Y4SSe5 in C2/m, #12 by EV93 -> theoretical Eg^dir 0.668 eV
Pb3Ag2 in P63/mmc, #194 by GAM -> density of electronic states g(E) within roughly 0.2 eV on either side of the Fermi level 0.460 states/eV per atom
delafossite LaCuO2 in R-3m, -1.5% biaxial strain in the (11-20) plane by HSE -> c 16.78 Å, ρ 5.476 g/cm3, nearest-neighbor distance averaged over all atoms 1.948 Å, shortest Cu–neighbor distance in the first coordination shell 1.793 Å, maximum distance from Cu to its first-shell neighbors 1.793 Å, (11-20) out-of-plane strain 1.327 %; vs observed: unstrained LaCuO2 (R-3m): a = 3.83, c = 17.1 Å (diffraction)
ScAl3O6 in R-3, #148 by GGA-PBEsol -> average volume per atom 9.7 Å³ per atom
Cu5Ni2 in C2/c, #15 by EAM (force field) (remark: without LO-TO splitting) -> ω_max(Γ) 280 1/cm
SnNb2Ca2Ge in Cmcm, #63 by SCAN+rVV10 -> density of electronic states g(E) within roughly 0.4 eV on either side of the Fermi level 0.600 states/eV per atom
AgCa4O5 in I4/m, #87 by SCAN+rVV10 -> density of electronic states g(E) within roughly 0.2 eV on either side of the Fermi level 0.485 states/eV per atom
MnH2 in I4/mmm, #139, at 15 GPa by GGA-PBEsol (remark: not the ground state) -> change in cell volume -13.09 %
GaNiW in Cmmm, #65, on the lattice of WNiAl by LDA -> theoretical band gap 0.00 eV
SnMgAg2STe3 in Cc, #9 by GGA-PBEsol (remark: without LO-TO splitting) -> ω_max(Γ) 329 1/cm
AlNiFeTi in F-43m, #216 by PET-OMat-S (machine-learned potential) -> isotropic shear modulus μ (Hill approximation) 58.53 GPa, Young's modulus (Voigt–Reuss–Hill average) 157.2 GPa, c11 199.9 GPa, c12 150.8 GPa, c44 103.3 GPa, ν_VRH 0.343
C6H8O4 in P1, #1, at 4 GPa by rVV10 (remark: doubtful) -> directionally averaged hole effective mass (harmonic mean) 4.157 m₀
Ni2Co3 in P4/mmm, #123 by HSE -> net magnetization 1.42 μ_B/atom; vs observed: Co0.6Ni0.4 (alloy, Fm-3m): saturation moment per atom = 1.33 μB
NS2 in P-1, at 4.5 GPa by HSE06+D3 -> compression modulus 51 GPa
TaLaSn2O6 in R-3, #148 by MS2 (remark: doubtful: it includes the strain energy of another functional's geometry) -> enthalpy of formation -2.29 eV per atom
Ge3Si4C3 in Cm by r²SCAN -> shortest Ge–neighbor distance in the first coordination shell 1.998 Å, maximum distance from Ge to its first-shell neighbors 2.374 Å
C6H4BrNO in P21 by r2SCAN+D4 (remark: doubtful) -> me* 3.84 m₀
Cu3Ti in Pm-3m, #221 by GGA-PBEsol -> density of electronic states g(E) within roughly 0.2 eV on either side of the Fermi level 1.456 states/eV per atom, mean Fermi velocity ⟨vF⟩ 2.242 10⁵ m/s, spin polarization near the Fermi level 25.82 %, isotropic shear modulus μ (Hill approximation) 36.72 GPa, Young's modulus (Voigt–Reuss–Hill average) 101.6 GPa, c12 136.3 GPa
VSTe in R-3m, #166 by HSE -> net magnetization 0.44 μ_B/atom
BaFeRhO6 in P312, at 1.5 GPa by GGA-PBEsol (remark: doubtful) -> net magnetization 0.12 μ_B/atom
Mn3HgSe3Te in P3m1, #156, spins ferromagnetic by r2SCAN+rVV10 -> highest spin moment of any atom 4.556 Bohr magnetons
Al4GaInSb4P2 in Cm, #8 by r²SCAN -> enthalpy of formation -0.30 eV per atom
Fe2Co in P-3m1, +2.4% biaxial strain in the (0001) plane, other dimensions held by r²SCAN -> net magnetization 2.48 μ_B/atom
InPd2Hf in P4/mmm, #123 by OFR2 -> theoretical band gap 0.00 eV; vs observed: InPd2Hf (Heusler, Fm-3m): band gap = 0 eV (a metal, no gap)
LaSiNbO6 in P-31c, #163 by SevenNet-l3i5 (machine-learned potential) -> lowest Γ-point phonon frequency excluding acoustic modes (imaginary reported as negative) 80.63 1/cm
InV2N in R3m, #160 by PET-OMAD-S (machine-learned potential) (remark: without LO-TO splitting) -> ω_max(Γ) 617 1/cm
PtSnS2Te2 in Imm2, #44 by PET-OMAD-S (machine-learned potential) -> lowest Γ-point phonon frequency excluding acoustic modes (imaginary reported as negative) 49.91 1/cm
InB3NP3 in Pm, #6, at 6 GPa by GGA-PBEsol -> density of electronic states g(E) within roughly 0.2 eV on either side of the Fermi level 0.196 states/eV per atom
Sr2PbB3P3O15 in C2 by PET-OMat-S (machine-learned potential) -> average volume per atom 12.1 Å³ per atom
W2VS6 in Cm, #8, on the lattice of TaW2S6 by rev-vdW-DF2 (remark: doubtful: the average over energy may be far from the value at the Fermi level itself, and can even change the other way) -> density of electronic states g(E) within roughly 0.2 eV on either side of the Fermi level 0.364 states/eV per atom
Pb3BaO4 in P-62c, #190 by r²SCAN -> ρ 8.140 g/cm3, nearest-neighbor distance averaged over all atoms 2.282 Å, lattice parameter along the a axis 7.883 Å, c 6.239 Å, mean Pb-site bond distance (CN = 3) 2.197 Å
Pd9MnV2 in P4/mmm, #123 by PET-OMat-S (machine-learned potential) -> lowest Γ-point phonon frequency excluding acoustic modes (imaginary reported as negative) 75.72 1/cm